Pa3Sb4 [I-43d] by PBEsol → volume 26.2 Å^3/atom
InAl4Sb5 [Imm2] by r2SCAN+rVV10 → volume 30.2 Å^3/atom
Rh3BeH [P4/mmm] by PBEsol → volume 10.1 Å^3/atom
K2(BF4)(HF2) [R3m] by r2SCAN+rVV10 → volume 13.6 Å^3/atom
Li3In2 [R-3m] by r²SCAN → volume 18.9 Å^3/atom; vs lab value: volume 19.18 Å³/atom (diffraction)
TiW [Fd-3m] by r²SCAN → volume 16.1 Å^3/atom
Zn4TeS3 [I-42m], no spin by r²SCAN → volume 21.6 Å^3/atom
Ag2Hg [Immm] by r²SCAN → volume 18.7 Å^3/atom